r²SCAN+U predicts that NiTiMoO6 [P21/c] has a mean atomic volume of 10.6 A^3/atom.

r²SCAN gives YHf3N3 [R-3m, rhombohedral] a mean atomic volume of 14.0 A^3/atom.

r²SCAN gives ZnTaN2 [R-3m, rhombohedral] a mean atomic volume of 12.6 A^3/atom.

r²SCAN predicts that RuSi2O6 [C2/c, monoclinic] has a mean atomic volume of 11.5 A^3/atom.

r²SCAN gives Ba3MnGe4Sb2 [Cmcm, orthorhombic] a mean atomic volume of 29.5 A^3/atom.

r²SCAN0 gives SiO2 [I-43m, cubic] a mean atomic volume of 18.8 A^3/atom. Experimentally, SiO2 (P3221) has a volume of 12.57 Å³/atom (diffraction).

r²SCAN+rVV10 gives V2MoS6 [P63/mmc] a mean atomic volume of 17.7 A^3/atom.

r²SCAN+rVV10 predicts that ZnB4Sb3 [P1, triclinic] has a mean atomic volume of 17.5 A^3/atom.

r²SCAN predicts that NiHf2N2 [I4/mmm, tetragonal] has a mean atomic volume of 11.7 A^3/atom.

r²SCAN predicts that SrI2 [Pbca, orthorhombic] has a mean atomic volume of 42.7 A^3/atom. As measured, SrI2 (Pbca) has a volume of 41.45 Å³/atom (diffraction).

r²SCAN+U gives ordered LaIn0.5Ga0.5O3 [P21/c, monoclinic] (NSP calculation) a mean atomic volume of 13.0 A^3/atom.

r²SCAN predicts that TiGe5 [P21/m, monoclinic] has a mean atomic volume of 20.3 A^3/atom.

r²SCAN gives Hf3O4H4 [P2/c] a mean atomic volume of 8.8 A^3/atom.

r²SCAN+rVV10 gives ordered ThHf0.5Zr1.5Se3S3 [P-1, triclinic] a mean atomic volume of 24.7 A^3/atom.

r²SCAN+rVV10 gives CuMoS2 [P-1, triclinic] a mean atomic volume of 15.7 A^3/atom.

r²SCAN predicts that InRhVO6 [P42nm, tetragonal] has a mean atomic volume of 10.9 A^3/atom.

r²SCANh gives Sr2Mn2NCl5 [P-421m] a mean atomic volume of 24.2 A^3/atom.

r²SCAN gives Sr3V2MoGe3 [P21/m, monoclinic] a mean atomic volume of 24.2 A^3/atom.

r²SCAN+rVV10 predicts that Cs3Ba2SrBi3 [Amm2, orthorhombic] has a mean atomic volume of 47.4 A^3/atom.

r²SCAN predicts that CaGe2Bi2 [Pbcm, orthorhombic] has a mean atomic volume of 28.0 A^3/atom.

r²SCAN+rVV10 gives Cu2Mo2S5 [P21/c, monoclinic] a mean atomic volume of 17.2 A^3/atom.

r²SCAN+U predicts that Fe4O5 [C2, monoclinic] has a mean atomic volume of 11.6 A^3/atom. As measured, Fe4O5 (Cmcm) has a volume of 9.94 Å³/atom (diffraction).

r²SCAN+rVV10 gives Rb10MoAs14O2S2I2 [P1, triclinic] a mean atomic volume of 35.4 A^3/atom.

r²SCAN+rVV10 gives Si2Bi2Se [P2/m, monoclinic] a mean atomic volume of 27.5 A^3/atom.

r²SCAN gives MnFe2Co [I4/mmm] a mean atomic volume of 11.7 A^3/atom.

r²SCAN predicts that Ca3IrO5 [P-1, triclinic] has a mean atomic volume of 13.1 A^3/atom.

r²SCAN gives Mg6As [Pmmn, orthorhombic] a mean atomic volume of 23.0 A^3/atom.

r²SCAN gives YMo4N5 [P2/c, monoclinic] a mean atomic volume of 12.2 A^3/atom.

r²SCAN predicts that Ag3ScGeO5 [Cmc21] has a mean atomic volume of 13.1 A^3/atom.

r²SCAN predicts that NaSr2Al5P [Imm2, orthorhombic] (NSP calculation) has a mean atomic volume of 23.7 A^3/atom.

rev-vdW-DF2 predicts that Sb4Te2S [R-3m, rhombohedral] has a mean atomic volume of 30.2 A^3/atom.

r²SCAN+U gives CoSc2ZrO6 [Pcca] a mean atomic volume of 11.9 A^3/atom.